First-principles data

| Compound | Symmetry | System | measured | Functional | Calculated energy band gap [eV] |
|---|---|---|---|---|---|
| AlGa3O6 | Cm, monoclinic | +1.5% strain along the [001] axis, no transverse cell relaxation | Al0.5Ga1.5O3 (alloy, monoclinic beta, C2/m): band gap 5.15 eV (film, XPS energy loss onset) | HSE06@PBE | 4.1 |